DFT results

Formula, Space group, Case, Method, Remark, Result, expt.
TiZrPb₂O₆, No. 123, -, PBE0, -, calculated smallest direct gap 3.583 eV, -
Ho8FeGa3, P63mc, -, GGA-PBE, -, lattice constant a 9.957 Å; lattice constant c 6.914 Å, -
In₂Tl, No. 191, -, GGA-PBEsol, -, "Drude plasma energy (mean over directions) 8.048 eV; Drude plasma energy (in the basal plane) 8.167 eV; Drude plasma energy (along c) 7.804 eV; resistivity times mean free path, ρλ (mean over directions) 9.396 10⁻¹⁶ Ω m²; resistivity times mean free path, ρλ (in the basal plane) 9.024 10⁻¹⁶ Ω m²; resistivity times mean free path, ρλ (along c) 10.24 10⁻¹⁶ Ω m²", -
Al₂BaSi₂, No. 62, (001) in-plane biaxial strain of -2.25%, GGA-PBE, -, volume 22.7 Å³/atom, "unstrained Al2BaSi2 (Pnma): volume = 23.17 Å³/atom (90 K, diffraction)"
ZrPb₂GeO₆, No. 107, "Amm2 ordering, 100% unlike pairs", vdW-DF-cx, -, calculated band gap 2.55 eV, -
ZnSiPSb, I212121, -, SevenNet-l3i5 (machine-learned potential), without LO-TO splitting, top optical phonon 399 cm-1, -
tetragonal BiOBr, -, -, rev-vdW-DF2, -, lowest optical phonon at the zone centre (negative if imaginary) 64.26 cm⁻¹, -
TiZrBa₂O₆, No. 38, [100] axis strained uniaxially by -0.5%, LDA+U, -, mean electron mass 0.67 m_e, -
TiO₂-B, -, -, r²SCAN, -, volume 11.9 Å³/atom, TiO2 (P42/mnm): volume = 10.38 Å³/atom (diffraction)
Ca₂Mg₄PBi₃, No. 8, -, GGA-PBE, -, mean distance from the P site to its 4 nearest neighbours 2.692 Å, -
Mg₃SbH₃, No. 221, -, GGA-PBE, -, volume 20.7 Å³/atom, -
B3 BeS, -, [001] axis strained uniaxially by +1.5%, GW (G0W0 from PBE), -, calculated smallest direct gap 7.146 eV, -
Cr₂CuO₄, No. 227, (111) in-plane biaxial strain of +0.75%, PET-OMat-S (machine-learned potential), -, volume 10.9 Å³/atom, "unstrained Cr2CuO4 (I41/amd): volume = 10.10 Å³/atom (293 K, diffraction)"
Ga₂Al₂PSb₃, No. 38, 1 GPa, HSE06@PBE, -, calculated band gap 0.84 eV, -
VTa₂C₃, No. 12, C2/m atomic arrangement, DFT-LDA, doubtful: it includes the strain energy of another functional's geometry, energy relative to the Immm order -3.090 meV/atom, -
SnGeSiN4, Pm, +4.5% biaxial strain in the (100) plane, PBE0@PBE, -, calculated band gap 2.93 eV, -
MgZnO2, R3m, -3% biaxial strain in the (0001) plane, GGA-PBE, without LO-TO splitting, top optical phonon 553 cm-1, -
InAgNi, No. 194, -, GGA-PBE, -, volume 17.0 Å³/atom, -
GdNi3B, Pm-3m, -, MACE-MPA-0 (machine-learned potential), without LO-TO splitting, top optical phonon 518 cm-1, -
CoNi4Si10, I4/m, at 2.5 GPa, GGA-PBEsol, -, density of states within about 0.4 eV of the Fermi level 0.225 states/eV per atom, -
WSeTe, No. 160, -, rev-vdW-DF2, without LO-TO splitting, top optical phonon 271 cm-1, -
NiHfGeSi, No. 6, (001) in-plane biaxial strain of -2.4%, SCAN, -, density of states within about 0.2 eV of the Fermi level 0.501 states/eV per atom, -
Se, No. 152, [0001] axis strained uniaxially by +1.5%, r2SCAN+D3(BJ), doubtful: it relaxed to a cell whose proportions differ from the given one's by over 8%, volume 26.9 Å³/atom, unstrained Se (P3221): volume = 27.10 Å³/atom (diffraction)
WMo3N4, P-6m2, -, DFT-LDA, -, energy of formation -0.74 eV/atom, -